Task: estimate the r2SCAN result for rhombohedral Li7Mg6 (R-3m).
Answer: B0 26 GPa

Task: estimate the BEEF-vdW, on RPBE's structures result for a (110) slab of cubic LiRh2Bi (Fm-3m).
Answer: adsorption energy ΔE_H calculated with the BEEF-vdW functional -0.71 eV, ΔE_OOH* (BEEF-vdW) 2.86 eV and ΔE_H* − ΔE_OOH* (BEEF-vdW) -3.57 eV

Task: estimate the r2SCAN+rVV10 result for rhombohedral Ag2ZrBr6 (R-3).
Answer: ρ_calc 5.11 g/cm3, energy relative to competing phases 6 meV/atom and cohesive energy 3.40 eV per atom

Task: estimate the r2SCAN result for Y2Fe2Co15 (R-3m).
Answer: B0 158 GPa

Q: What does r2SCAN+rVV10 give for hexagonal NaBC (P6_3/mmc)?
A: The V/N is 9.4 Å^3/atom.

Task: estimate the r2SCAN+rVV10 result for tetragonal CuAlGeTe4 (I-4).
Answer: ρ_calc 5.49 g/cm3, energy relative to competing phases -3 meV/atom and cohesive energy 3.39 eV per atom

Task: estimate the a hydrogen-like model (on r2SCAN's band mass) result for a Li interstitial defect in monoclinic YTa3N6 (P2_1/m) (remark: a hydrogen-like estimate).
Answer: donor level below the CBM 0.00 eV and depth of the deepest CTL from the closest band edge 0.00 eV

Q: What does r2SCAN give for rhombohedral Ba16NiGe16Si15 (R3)?
A: The G is 30 GPa and the modulus of elasticity is 76 GPa.

Measurements on LiCaAlF6 (P-31c) find a linear thermal expansion coefficient of 22 10⁻⁶/K (trigonal, single crystal, along a).
Task: estimate the r2SCAN, quasi-harmonic to first order result for trigonal LiCAF (P-31c).
Answer: r2SCAN-calculated average linear thermal expansivity at T = 300 K 12.5 ppm/°C, r2SCAN average linear TEC in the range 300–1000 K 14.8 ppm/°C, mode-averaged Grüneisen parameter at 300 K calculated with the r²SCAN functional 0.94 and r2SCAN thermal pressure coefficient at 300 K 2.68 MPa/K

Task: estimate the r2SCAN result for rhombohedral TlHf5N4 (R-3m).
Answer: ρ_calc 13.98 g/cm3, energy relative to competing phases 64 meV/atom, cohesive energy 6.81 eV per atom and N(EF) 0.36 per eV per atom

Task: estimate the r2SCAN+rVV10 result for La4Ge2Bi (I-42d).
Answer: computed energy band gap 0.00 eV

Q: What does r2SCAN give for a (001) slab of monoclinic YSc2SbTe3 (P2_1/m) (remark: on (001), O next to Y, H to Te and Y)?
A: The DFT-r2SCAN reaction barrier for H2O dissociation starting from the free molecule and clean surface is 0.09 eV.

Task: estimate the r2SCAN+rVV10 result for rhombohedral Zr5As2Te4 (R-3m).
Answer: E_f -1.17 eV per atom

Q: What does r2SCAN give for hexagonal Ta3S4 (P6_3/m)?
A: The surface energy γ of the lowest-energy face in its most stable termination is 0.34 J/m^2 and the work function ϕ of the energetically favoured termination of the easiest-to-form crystal face is 4.79 eV.

In experiments on PtB (P63/mmc), the volume is 9.91 Å³/atom (diffraction).
Q: What does r2SCAN give for rhombohedral platinum monoboride (R-3m)?
A: The V/N is 11.6 Å^3/atom.

Q: What does G0W0 from r2SCAN give for NaMgBO3 (C2/c)?
A: The computed direct–fundamental quasiparticle gap difference (G₀W₀, electron–hole interaction neglected) is 0.00 eV.